Computed values

[r²SCAN] Li3OsAl2 [P4/nmm]: net magnetic moment = 0.00 μB/atom
[r2SCAN+rVV10] CuSiB6 [R-3m]: net magnetic moment = 0.00 μB/atom
[r²SCAN] TlFeSe2 [C2/m]: calculated band gap = 1.05 eV; vs experiment: band gap = 0.68 eV (electrical conductivity vs temperature)
[r²SCAN] Sc3Zr5Co4Si8 [Pm]: density = 5.44 g/cm³, energy above competing phases = 22 meV/atom, cohesive energy = 5.69 eV/atom, states at Fermi level = 0.36 per eV per atom
[r2SCANh] SrMgSe2 [R-3m]: calculated least direct gap = 3.57 eV, density = 4.44 g/cm³, energy above competing phases = 65 meV/atom
[r2SCAN+U] manganese(II) niobate [P4_2/mnm]: largest atomic moment = 4.16 μB, magnetisation = 0.00 T, lead of parallel spins over the best other order = -7 meV per magnetic atom
[PBE] ferrous iodide [P-3m1]: net magnetic moment = 0.00 μB/atom
[r²SCAN] ScZrSi2 [Pmmn]: net magnetic moment = 0.00 μB/atom
[r²SCAN] PbCu2O2 [C2/c]: bulk modulus = 59 GPa
[PBE] FeB-type hafnium monosilicide [Pnma]: calculated band gap = 0.00 eV
[r²SCAN] Ni2In-type rubidium sulphide [P6_3/mmc]: volume = 32.7 Å³/atom; vs experiment: Rb2S (Fm-3m): volume = 37.31 Å³/atom (diffraction)
[r²SCAN] Cu2AuSn [Pmmn]: density = 11.70 g/cm³, energy above competing phases = 74 meV/atom, cohesive energy = 3.61 eV/atom, states at Fermi level = 0.26 per eV per atom
[PBE] ZrMoNi2Ga2 [P-62m]: density = 8.30 g/cm³, energy above competing phases = 102 meV/atom, cohesive energy = 4.91 eV/atom, states at Fermi level = 0.74 per eV per atom
[r²SCAN] Li4PdO3 [Pmmm]: net magnetic moment = 0.00 μB/atom
[PBEsol against the same mixture] Li2CuRe3O12 [P-1], compare: mixture: energy in PBEsol above the mixture of its competing phases = 21 meV per atom
[r2SCANh] Ca2LaH7 [R3m]: calculated band gap = 1.35 eV
[a Pourbaix diagram (r2SCAN+rVV10, with tabulated energies of ions and oxides)] Ir3Sb2Te4 [P2_1/c]: largest driving force to decompose in water at pH 13 from −0.7 to 0.7 V = 0.74 eV per atom
[LDA] HfSeS [P3m1]: volume = 22.0 Å³/atom
[r2SCAN+rVV10] Nd3Au3Sb4 [I-43d]: shear modulus = 45.1 GPa, Young's modulus = 115 GPa
[r2SCAN+U] MnV4O5 [R-3m]: formation energy = -2.09 eV/atom
[HSEsol] Tl2HgSnS4 [I-42m]: calculated least direct gap = 1.35 eV, calculated band gap with spin-orbit coupling = 1.13 eV, density = 7.07 g/cm³, energy above competing phases = 21 meV/atom; vs experiment: density = 6.876 g/cm³ (tetragonal, calculated from X-ray cell)
[r²SCAN] TiNbC2 [P4/mmm]: calculated band gap = 0.00 eV
[r²SCAN] ScMoC2 [P6_3/mmc], spin-restricted: formation energy = -0.31 eV/atom
[HSE06] RbCrCl3 [Cmcm]: calculated band gap = 3.06 eV
[PBE] lead difluoride [Fddd]: formation energy = -2.16 eV/atom; vs experiment: PbF2 (orthorhombic, Pnma): formation enthalpy = -677 kJ/mol
[r2SCAN+U] Na5Mn4O10 [P1]: largest atomic moment = 3.25 μB, magnetisation = 0.00 T, lead of parallel spins over the best other order = -1.8 meV per magnetic atom
[r²SCAN] wurtz-stannite Li2CdSiS4: formation energy = -1.14 eV/atom
[r2SCAN+rVV10] Ba2TiS4 [Pnma]: formation energy = -2.14 eV/atom
[r²SCAN] LuHfHO3 [R3m]: net magnetic moment = 0.00 μB/atom
[r²SCAN] YRu2B2C [I4/mmm], spin-restricted: formation energy = -0.37 eV/atom
[r2SCAN+rVV10] Cs4Br2ClF [I4/mmm]: net magnetic moment = 0.00 μB/atom
[the free ion's multiplets] orthorhombic perovskite EuHfO3: free f ion's effective moment at 300 K = 7.9 μB